DFT results

ordered Mg₀.₅Cd₀.₂₅Zn₀.₂₅O in No. 156, V_Zn[0] center, 32-atom cell
functional: WC
net spin magnetic moment per cell: 1.998 μB
max. atomic spin moment ms: 0.438 μB

Hf₂ZrSeS₅, nanosheet
functional: HSE
calculated electronic band gap: 1.81 eV

Ga₅AlP₆ in No. 6
functional: GGA-PBE
V/N: 20.9 A^3/atom

MoTe4Br in P-1
functional: r2SCAN+rVV10
heat of formation: -0.34 eV atom⁻¹

GeSiN₂O(010) in No. 9, 8.5 Å film
functional: GGA-PBE
CBM depth below vacuum: 4.15 eV

GaAlO3 in R-3
functional: DFT-LDA
calculated electronic band gap: 4.36 eV
experimental value: GaAlO3 (alloy, R-3c): band gap 6.45 eV (film, XPS energy-loss onset)

InGaTe2 in R-3m, (11-20) surface, 4.2 Å film
functional: GGA-PBE
CBM depth below vacuum: 4.69 eV

TaCuAl₁₀ in No. 2, V_Al[0] center (next to 9 Al and 3 Cu), 36-atom cell, from the pure elements
functional: r²SCAN
remark: doubtful: it includes the strain energy of another functional's geometry
energy of formation: 0.25 eV

LaAg in No. 221
functional: LAK
N(E) within ~0.4 eV of EF: 0.984 states/eV per atom

Pt2Mo-type VNi2 in Immm, (001) surface, 11.3 Å film
functional: GGA-PBEsol
workfunction: 5.01 eV

monoclinic indium monoselenide
functional: DFT-LDA
remark: doubtful: it includes the strain energy of another functional's geometry
heat of formation: -0.46 eV atom⁻¹
experimental value: InSe (phase not stated): formation enthalpy -118 kJ/mol (powder, 298.15 K, uncertainty 13 kJ/mol, auxiliary data not documented, oxygen combustion calorimetry)

ordered Mg₀.₈₇₅Zn₀.₁₂₅O in No. 65, F_O center (site 3 of 4), 1 in 16
functional: GGA-PBE
remark: doubtful: it includes the strain energy of another functional's geometry
ΔE_sub: 1.69 eV

fcc iridium(110), 5.5 Å film
functional: revPBE
N(E) within ~0.2 eV of EF: 1.834 states/eV per atom

BiSb₃S₃Te₃ in No. 8, nanosheet, 2 layers
functional: r2SCAN+D3(BJ)
average distance from each atom to its closest neighbor: 2.796 Å
vertical distance between the top and bottom atoms: 16.99 Å
average interlayer spacing: 9.972 Å

sinoite (disilicon dinitride oxide), Ga_Si center, 1 in 12
functional: MACE-MPA-0 (machine-learned potential)
ΔE_sub: 2.62 eV

MgFeF₄ in No. 65
functional: PET-OMat-S (machine-learned potential)
V/N: 12.1 A^3/atom

CrAlB3 in Cm, (010) surface, 4.4 Å film
functional: GGA-PBEsol
remark: doubtful
surface energy per unit area: 2.70 J/m^2

L12 Au₃Ag
functional: optB86b-vdW
N(E) within ~0.2 eV of EF: 0.272 states/eV per atom
mean Fermi speed: 10.12 10⁵ m/s

ilmenite-type magnesium metastannate(0001), 9.3 Å film
functional: SevenNet-l3i5 (machine-learned potential)
surface energy per unit area: 0.85 J/m^2

SnSi₂(100) in No. 139, 6.7 Å film
functional: GGA-PBE
remark: doubtful: it includes the strain energy of another functional's geometry
surface energy per unit area: 0.22 J/m^2

tantalum disilicide in No. 139
functional: GGA-PBEsol
remark: doubtful: it includes the strain energy of another functional's geometry
heat of formation: -0.50 eV atom⁻¹
experimental value: TaSi2 (P6222): formation enthalpy -119.3 kJ/mol, or -0.4122 eV/atom (298 K)

molybdenum phosphide in No. 156, S_P center, 1 in 18
functional: GGA-PBEsol
a: 3.212 Å
lattice parameter c: 3.170 Å
⟨d⟩ from the doped site to its 6 NNs: 2.434 Å
change in cell volume per atom: -0.017 %

Pd₁₆SbPI₂ in No. 82
functional: GGA-PBE
heat of formation: -0.11 eV atom⁻¹

CaCd₃C₄O₁₂ in No. 2
functional: r²SCAN
remark: doubtful
hole effective mass (harmonic mean over directions): 2.810 m0

ilmenite-type lithium niobate(10-11) in No. 148, 8.7 Å film
functional: HSE06@PBE
calculated smallest direct gap: 5.601 eV
experimental value: bulk LiNbO3 (R3c): smallest direct gap 4.0 eV (single crystal, 298 K, direct transition)

TiTaRu₂(110) in No. 123, 6.5 Å film
functional: rev-vdW-DF2
remark: doubtful: it includes the strain energy of another functional's geometry
surface energy per unit area: 2.62 J/m^2

Tl₂VCS in No. 187
functional: HSEsol
max. atomic spin moment ms: 1.163 μB

ordered MgTe₀.₁₂₅S₀.₃₇₅Se₀.₅ in No. 166
functional: mBJ
hole effective mass (harmonic mean over directions): 0.463 m0

CoNiAs₂ in No. 164
functional: GGA-PBE
N(E) within ~0.2 eV of EF: 0.690 states/eV per atom
mean Fermi speed: 4.428 10⁵ m/s

Zr3CN2 in Immm
functional: PET-OMat-S (machine-learned potential)
lowest zone-centre optic mode frequency (negative when imaginary): 174.5 cm^-1

dimanganese arsenide(100) in No. 129, 8.9 Å film
functional: WC
calculated electronic band gap: 0.00 eV

MgGeO3 in C2/m
functional: GGA-PBEsol
bulk modulus B0: 145 GPa
experimental value: MgGeO3 (R-3): bulk modulus 180 GPa (single crystal, high-pressure single-crystal X-ray diffraction)